Calculations on a boron atom occupying a carbon lattice site (site 5 of 7) in 21R-silicon carbide (14.3% B) with GGA-PBE yield a lattice constant a of 3.102 Å, a lattice constant c of 54.37 Å, a ⟨d⟩ from the doped site to its 4 NNs of 2.015 Å and a relative change in volume per atom of 2.898 %.

Calculations on a tin atom occupying an arsenic lattice site (site 2 of 3) in ordered AlP0.5As0.5 [Cm, #8] (1 in 18) with GGA-PBEsol yield a lattice constant a of 20.59 Å, a b lattice parameter of 3.923 Å, a lattice constant c of 6.866 Å, a ⟨d⟩ from the doped site to its 4 NNs of 2.611 Å and a relative change in volume per atom of 0.722 %.

With GGA-PBE, we obtain for In substituting for Sn in Sn2TiGeSe8 [P-4] (1 in 4) a lattice constant a of 6.052 Å, a lattice constant c of 10.33 Å, a ⟨d⟩ from the doped site to its 4 NNs of 2.632 Å and a relative change in volume per atom of -1.855 %.

Calculations on Ga4AsBi3 [Amm2, #38] with GGA-PBE yield a lattice constant a of 4.434 Å, a b lattice parameter of 8.890 Å and a lattice constant c of 12.58 Å.

With GGA-PBEsol, we obtain for a tin atom occupying a bismuth lattice site in Li2NbBiO6 [R-3, #148] (14.3% Sn) a lattice constant a of 5.208 Å, a lattice constant c of 14.28 Å, a ⟨d⟩ from the doped site to its 6 NNs of 2.069 Å and a relative change in volume per atom of -0.360 %.

With r2SCAN meta-GGA, we obtain for SrPd5 [P6/mmm, #191] a lattice constant a of 5.417 Å and a lattice constant c of 4.397 Å. When it is measured, a = 5.411, c = 4.416 Å (diffraction).

With r2SCAN meta-GGA, we obtain for a cadmium atom occupying a magnesium lattice site (next to 2 Cu and 10 Mg) in Mg6CuSb [Amm2, #38] (4.17% Cd) a lattice constant a of 4.924 Å, a b lattice parameter of 6.171 Å, a lattice constant c of 11.11 Å, a ⟨d⟩ from the doped site to its 12 NNs of 3.100 Å and a relative change in volume per atom of -0.780 %.

With GGA-PBEsol, we obtain for In2GaAlAs3P [Cm] a lattice constant a of 13.64 Å, a b lattice parameter of 4.118 Å, a lattice constant c of 7.122 Å, a ρ_calc of 4.907 g/cm^3, an average distance from each atom to its closest neighbor of 2.453 Å and a ∠(a, c) of the conventional cell of 99.89 deg.

Calculations on an iron atom occupying a platinum lattice site (site 2 of 2) in PtPdGeSi [Pm, #6] (1 in 8) with GGA-PBEsol yield a lattice constant a of 5.642 Å, a b lattice parameter of 3.530 Å, a lattice constant c of 6.074 Å, a ⟨d⟩ from the doped site to its 10 NNs of 2.605 Å and a relative change in volume per atom of -1.620 %.

Calculations on an arsenic atom occupying a germanium lattice site (site 3 of 3) in ordered Ge0.375Si0.625 [Pm, #6] (16.7% As) with GGA-PBE yield a lattice constant a of 6.856 Å, a b lattice parameter of 3.931 Å, a lattice constant c of 6.810 Å, a ⟨d⟩ from the doped site to its 4 NNs of 2.484 Å and a relative change in volume per atom of -0.035 %.

With GGA-PBE, we obtain for ordered Sc0.5Al0.5N [P4/mmm, #123] a lattice constant a of 3.061 Å, a lattice constant c of 4.348 Å, a ρ_calc of 4.075 g/cm^3, an average distance from each atom to its closest neighbor of 2.164 Å and a min. internuclear distance of 2.164 Å.

With PBE+D3(BJ), we obtain for a zinc atom occupying an aluminum lattice site (site 2 of 4) in ordered AlTe0.5Se0.25S0.25 [P3m1, #156] (1 in 16) a lattice constant a of 3.875 Å, a lattice constant c of 16.07 Å, a ⟨d⟩ from the doped site to its 4 NNs of 2.500 Å and a relative change in volume per atom of -1.615 %.

With GGA-PBE, we obtain for an antimony atom occupying a tin lattice site in Zn2HfSnO6 [R3, #146] (1 in 4) a lattice constant a of 5.356 Å, a lattice constant c of 14.45 Å, a ⟨d⟩ from the doped site to its 6 NNs of 2.138 Å and a relative change in volume per atom of 0.883 %.

With r2SCAN meta-GGA, we obtain for a tantalum atom occupying a tungsten lattice site in potassium tungstate [P-1, #2] (1 in 4) a lattice constant a of 6.181 Å, a b lattice parameter of 6.874 Å, a lattice constant c of 7.581 Å, a ⟨d⟩ from the doped site to its 4 NNs of 1.863 Å and a relative change in volume per atom of 1.078 %.

Calculations on a two-dimensional crystal of ZrTeSe with GGA-PBE yield a lattice constant a of 3.879 Å, an average distance from each atom to its closest neighbor of 2.770 Å, a vertical height h between the lowest and highest atoms of 3.381 Å and an average nearest-neighbor distance around Te (CN = 3) of 2.933 Å.

Calculations on PtPdTe4 [P21/c] with r2SCAN+rVV10 yield a lattice constant a of 6.647 Å, a b lattice parameter of 6.636 Å and a lattice constant c of 6.606 Å.

With GGA-PBE, we obtain for a (10-10)-oriented film of Sc2VN3 (about 8 Å thick ({211} on the underlying cubic axes)) a lattice constant a of 3.082 Å, a b lattice parameter of 7.556 Å, an average distance from each atom to its closest neighbor of 2.043 Å and a vertical height h between the lowest and highest atoms of 6.851 Å.

Calculations on a phosphorus atom occupying a sulfur lattice site (site 1 of 2) in tungsten sulfoselenide [C2/m, #12] (1 in 8) with PBE+D3(BJ) yield a lattice constant a of 25.24 Å, a b lattice parameter of 3.229 Å, a lattice constant c of 5.578 Å, a ⟨d⟩ from the doped site to its 3 NNs of 2.410 Å and a relative change in volume per atom of -0.738 %.

With GGA-PBEsol, we obtain for an iodine atom occupying a selenium lattice site in ordered MnS0.5Se0.5 [R-3m, #166] (1 in 7) a lattice constant a of 3.659 Å, a lattice constant c of 17.85 Å, a ⟨d⟩ from the doped site to its 6 NNs of 2.925 Å and a relative change in volume per atom of 0.698 %.

With GGA-PBEsol, we obtain for ordered Ge0.25Si0.75O2 [C2/m, #12] a lattice constant a of 8.487 Å, a b lattice parameter of 5.474 Å, a lattice constant c of 4.255 Å and a ∠(a, c) of the conventional cell of 90.44 deg.

Calculations on ordered Sn0.5Ge0.5S0.5Se0.5 [R3m, #160] with GGA-PBEsol yield a lattice constant a of 3.982 Å and a lattice constant c of 19.91 Å.

Calculations on a silver atom occupying a magnesium lattice site in MgRuSn4 [I4/mcm, #140] (1 in 4) with GGA-PBE yield a lattice constant a of 6.828 Å, a lattice constant c of 11.40 Å, a ⟨d⟩ from the doped site to its 10 NNs of 2.992 Å and a relative change in volume per atom of -0.439 %.

With r2SCAN+D3(BJ), we obtain for TiMoS2Te2 [P3m1, #156] a lattice constant a of 3.433 Å and a lattice constant c of 13.03 Å.

With GGA-PBE, we obtain for Bi3SbPO4Cl [P1, #1] a lattice constant a of 3.854 Å, a b lattice parameter of 6.628 Å, a lattice constant c of 8.028 Å, a ρ_calc of 7.614 g/cm^3, an average distance from each atom to its closest neighbor of 2.344 Å and an average nearest-neighbor distance around P (CN = 4) of 2.892 Å.

Calculations on TiSnS4 [Imma] with GGA-PBE yield a lattice constant a of 6.982 Å, a b lattice parameter of 7.424 Å, a lattice constant c of 10.38 Å, a ρ_calc of 3.641 g/cm^3, an average distance from each atom to its closest neighbor of 2.482 Å and a min. internuclear distance of 2.444 Å.

With GGA-PBE, we obtain for an aluminum atom occupying a nickel lattice site in NiZrF6 [Fm-3m, #225] (1 in 4) a lattice constant a of 7.960 Å, a ⟨d⟩ from the doped site to its 6 NNs of 1.849 Å and a relative change in volume per atom of -4.285 %.

Calculations on In6PAs5 [P3m1, #156] with GGA-PBEsol yield a lattice constant a of 4.281 Å and a lattice constant c of 20.97 Å.

Calculations on ordered In0.5Ga0.5As [P-4m2, #115] with GGA-PBEsol yield a lattice constant a of 4.149 Å and a lattice constant c of 17.68 Å.

With PBE+D3(BJ), we obtain for a chlorine atom occupying a sulfur lattice site in CdI2-type hafnium disulfide (under -3% of biaxial strain in the (0001) plane, 1 in 18) a lattice constant a of 3.497 Å, a lattice constant c of 5.848 Å, a ⟨d⟩ from the doped site to its 3 NNs of 2.632 Å and a relative change in volume per atom of 0.473 %.

Calculations on C54 TiSi2 [Fddd] with GGA-PBEsol yield a lattice constant a of 4.758 Å, a b lattice parameter of 8.177 Å and a lattice constant c of 8.507 Å. Measurements on it find a = 4.8, b = 8.268, c = 8.552 Å (diffraction, on the paper's own axes).

Calculations on a zirconium atom occupying a hafnium lattice site (site 2 of 3) in Hf5TiN6 [P-3m1, #164] (1 in 20) with GGA-PBE yield a lattice constant a of 3.191 Å, a lattice constant c of 15.57 Å, a ⟨d⟩ from the doped site to its 6 NNs of 2.284 Å and a relative change in volume per atom of 0.122 %.

With r2SCAN meta-GGA, we obtain for GaAlN2 [P3m1] a lattice constant a of 3.147 Å and a lattice constant c of 15.27 Å.